Computed values

formula  case  method  calculated E$_{g}$ (direct) [eV]  measured
trigonal Se  -1.6% biaxial strain in the (10-10) plane  HSE  1.289  unstrained Se (P3221): smallest direct gap = 1.95 eV (at an unstated temperature)